DFT results

Compound  Symmetry  Case  Functional  Volume [Å³/atom]  measured
GdAl22O34  P-1  -  r2SCAN  10.7  -
Nb₂V₃Ge  R3̄m  -  r2SCAN  15.0  -
Y₂Be₂ZrO₇  C2/c  -  r2SCAN  11.2  -
Ba₂CuTaO₆  Fm3̄m  -  r2SCAN+U  13.1  -
SrTiInSi₂  P1̄  -  r2SCAN  22.0  -
NbCO₄  P2₁/c  -  r2SCAN+rVV10  13.7  -
SrInRhO₄  P2₁/c  -  r2SCAN  12.4  -
Ba₃P₂F₄  C222  -  r2SCAN  23.5  -
W₂CuSn  R3̄m  -  r2SCAN  17.7  -
CuIn₂WO₄  P1̄  -  r2SCAN  15.7  -
ZnAl₂SiO₆  Cmcm  -  r2SCAN  9.4  -
ZnCo2MnO4  Pm  -  r2SCAN+U  12.2  -
NiBe (nickel beryllide)  P2₁3  -  r2SCAN  9.0  -
Ag₂RhHfO₅  C2/m  -  r2SCAN  15.2  -
PdSnGe  C2/m  -  r2SCAN  21.0  -
Au₂GeMoO₆  C222₁  -  r2SCAN  13.5  -
RbNaZn2Se3  P212121  no spin  r2SCAN  26.3  -
ZnRh₂SnO₆  P2/c  -  r2SCAN+rVV10  11.4  -
ScW₂Ge  P1̄  -  r2SCAN  17.5  -
Ag₂AlSn₃Ge₃  Cmcm  spin-unpolarized  r2SCAN  24.9  -
Ti₄Fe₃Rh₄Sn₄  P4̄3m  -  r2SCAN  15.9  -
Ga2O3  Pnma  no spin  r2SCAN+rVV10  10.8  Ga2O3 (C2/m): volume = 10.44 Å³/atom (273 K, diffraction)
Ca2(BO3)F  Pnma  -  r2SCAN  12.8  -
Mn2TiO6  P42/mnm  -  r2SCAN  9.6  -
AgRuO(PO₄)  Pmc2₁  -  r2SCAN+rVV10  11.5  -
YMoO₃  Pnma  -  HSE06  12.1  -
Ba2Ni2TeIO12  C2  -  r2SCAN+U  14.6  -
CoInO3  P31c  no spin  r2SCAN+U  10.6  -
Zr6Nb3C2N7  R-3m  -  r2SCAN  11.7  -
Mn3SiO8  P2/m  -  r2SCAN+U  8.9  -
Hf₂TiN₄  R3̄m  -  r2SCAN  11.4  -
InAl3O6  Pnma  -  HSE06  10.5  -